formula; space group; system; expt.; functional; remark; result
S4Se2Zr3; C2/m, #12; free-standing 2D crystal, N = 2 layers; -; PBE0@PBE; -; computed minimum direct band gap 2.432 eV
Bi2S3 (bismuth sulfide); -; free-standing 2D crystal; -; HSE06@PBE; -; VBM depth below vacuum 6.38 eV
(100)-oriented As2Ga2InP surface; Imm2, #44; 8.1 Å thick; -; MACE-MPA-0+D3(BJ) (machine-learned potential); -; surface energy 0.77 J/m²
beryllium zinc oxide Be3ZnO4; I-42m, #121; neutral missing zinc atom (VZn), biaxial ε∥ = +0.5% on (001), 40 atoms/cell; -; r2SCAN meta-GGA; -; "computed maximum gap around the Fermi energy 4.739 eV; computed ε(lowest unoccupied) − ε(highest occupied) 0.000 eV"
(110)-oriented rock salt barium telluride surface; Fm-3m, #225; 14.7 Å thick; BaTe (cubic, Fm-3m): electron affinity 1.43 eV (298 K); DFT (PBEsol); -; CBM depth below vacuum 2.71 eV
CrCl3; -; sheet; -; SCAN; -; net magnetic moment μ 0.75 μB/atom
HgPSe3; C2/c, #15; free-standing 2D crystal, 1L; -; r²SCAN+D3(BJ); -; "avg. NN distance rNN 2.256 Å; out-of-plane distance between the outermost atoms 4.254 Å; unit-cell edge length a 6.485 Å; lattice constant b 6.711 Å"
B20 NiSi; P213; (001) surface, 11.2 Å film; NiSi (Pnma): work function 4.84 eV; DFT-LDA; -; work function Φ 4.94 eV
MnPtSb; F-43m; (110) surface, 6.6 Å film; -; DFT (PBEsol); -; net magnetic moment μ 1.36 μB/atom
AgGaSeTe; Cc; -; -; GLLB-SC; -; computed minimum direct band gap 0.855 eV
indium gallium cadmium oxide InGaCdO4; R3m, #160; neutral missing indium atom (VIn), supercell size: 28 atoms; -; DFT (PBEsol); -; "net spin magnetisation per cell 3 μ_B; largest on-site spin moment 0.420 μ_B"
Sb2Se3; Pnma; sheet, 1 layer; Sb2Se3 (orthorhombic, Pbnm setting, Pnma): ionisation energy 5.13 eV ((100) face, XPS valence band edge and secondary electron cut-off); DFT-LDA; -; VBM depth below vacuum 5.22 eV
ordered CdTe0.5S0.5; P-4m2, #115; neutral sulfur interstitial (S(i)), 32-atom simulation cell, with respect to the elemental phases; -; DFT (PBEsol); -; E_f 0.68 eV
hexagonal rhenium diboride; -; -; -; DFT (PBEsol); -; E_form -0.46 eV/atom
Ge (germanium); -; -; a = 5.66 Å (diamond); DFT (PBEsol); -; unit-cell edge length a 5.676 Å
AlAs3Ga3P; Amm2, #38; cadmium substitutional on gallium (CdGa) (next to 3 As and 1 P), 16.7% Cd substitution; -; DFT (PBE); -; "unit-cell edge length a 4.043 Å; lattice constant b 8.125 Å; unit-cell parameter c 11.46 Å; average distance from the dopant site to its 4 nearest neighbors 2.571 Å; volumetric strain based on volume per atom 2.549 %"
ordered GaTe0.5S0.5; R3m, #160; -; -; LDA+SOC; doubtful; harmonic mean of the directional hole effective masses 0.252 m₀
Sn2Ge2Te3Se; Cm; -; -; DFT (PBEsol); -; V/N 27.5 Å³/atom
ordered Sc0.5Ga0.5N; P3m1, #156; -; -; PET-OMat-S (machine-learned potential); -; E_form -1.05 eV/atom
Pt3Hg intermetallic; Pm-3m, #221; -; -; r2SCAN meta-GGA; -; "DOS within ~0.2 eV of EF 0.952 states/eV per atom; avg. Fermi velocity vF 4.011 10⁵ m/s"
α-cristobalite SiO2; P41212; (100) surface, 7.6 Å film; SiO2 (phase not stated): mean surface energy 0.287 J/m²; BLYP; doubtful: it includes the strain energy of another functional's geometry; surface energy 0.67 J/m²
magnesium scandium gallium oxide MgScGaO4; R3m, #160; (11-20)-oriented surface, 6.6 Å thick; -; RPBE; -; VBM depth below vacuum 5.62 eV
α-platinum dioxide; P-3m1, #164; free-standing 2D crystal, N = 2 layers; -; HSE03; -; computed minimum direct band gap 3.436 eV
(010)-oriented Cd3SSeTe surface; Cm, #8; 6.6 Å thick; -; DFT (PBE); -; computed minimum direct band gap 1.533 eV